## trigonal Si3CGe2 [P3m1], (11-20) surface, 7.3 Å thin film
DFT-PBEsol results
work function Φ: 4.7 eV

## monoclinic NiCu4 [C2/m], (100) surface, 7.1 Å thin film
DFT (LDA) results
mean density of states in a window of roughly ±0.2 eV centred on E_F: 0.513 states/eV per atom

## monoclinic TiZr2SiO8 [C2/m]
DFT-r2SCAN results
CBM effective mass: 1.15 mₑ

## orthorhombic aluminum niobate [Pbcn], Sn atom occupying an Al lattice site, on 1 of 8 sublattice sites
DFT-r2SCAN results
a: 4.499 Å
cell length b: 11.42 Å
c lattice constant: 4.797 Å
mean dopant–neighbour distance over the 6 closest atoms: 2.037 Å
volume change per atom: 2.341 %

## orthorhombic AlBNP [Pmm2]
rSCAN results
mean density of states in a window of roughly ±0.4 eV centred on E_F: 0.157 states/eV per atom

## rhombohedral ScTaC2 [R-3m], neutral antisite Ta on the Sc sublattice, 28-atom host supercell, chemical potentials taken from the elemental phases
DFT-PBE results
defect formation energy: -0.4 eV

## tetragonal ordered Si0.5Ge0.5C [P-4m2]
DFT-r2SCAN results
a: 3.156 Å
c lattice constant: 8.920 Å

## monoclinic NiPS4 [C2/m]
DFT (LDA) results
mean density of states in a window of roughly ±0.4 eV centred on E_F: 0.497 states/eV per atom
largest single-site spin moment (m_max): 0.000 μ_B

## alpha-GeTe [R3m], (11-20) surface, 6.3 Å film
PBE0@PBE results
theoretical bandgap: 1.7 eV
lab value: bulk GeTe (R3m): optical gap = 0.5 eV

## trigonal ordered PbS0.5Se0.5 [P3m1], (11-20) surface, 5.0 Å thin film
SCAN results
remark: doubtful: it includes the strain energy of another functional's geometry
surface energy σ: 0.2 J/m²

## orthorhombic Na2MnCl4 [Pbam]
DFT-PBEsol results
average volume per atom: 22 Å³ per atom
lab value: volume = 22.66 Å³/atom (diffraction)

## NbTaC2 [P4/mmm], (110) surface, 6.7 Å film
MACE-MPA-0 (machine-learned potential) results
surface energy σ: 1.8 J/m²

## CaEu [P-6m2], (11-20) surface, 7.8 Å film
DFT-PBE results
surface energy σ: 0.5 J/m²

## GaTeCl [Pnnm], sheet, 1 layer
r2SCAN+D3(BJ) results
CBM effective mass: 0.31 mₑ

## Zn5SSe4 [R3m], (11-20) surface, 6.0 Å film
DFT-PBE results
surface energy σ: 0.3 J/m²

## monoclinic Hf2ZrS3Se3 [Cm], two-dimensional (2D) nanosheet, 1 monolayer
HSE06@PBE results
theoretical E_g (direct): 1.707 eV